Computed values

NaAl11O17 (space group P63/mmc) / r2SCAN+rVV10 / volume: 10.5 Å³/atom; vs observed: volume = 10.53 Å³/atom (diffraction)
B1 KI / revPBE+D3 / TO phonon at Γ: 105 cm⁻¹; vs observed: zone-centre TO phonon = 101 cm⁻¹ (cubic)